Calculated properties

[r2SCAN+D3(BJ)] NbTe2 in Fmm2: cell volume per atom = 27.2 Å³/atom; vs experiment: NbTe2 (C2/m): volume = 26.20 Å³/atom (diffraction)
[r2SCAN+D3(BJ)] orthorhombic CS2 (carbon disulphide) in Cmce, orthorhombic, under 1 GPa pressure: cell volume per atom = 23.2 Å³/atom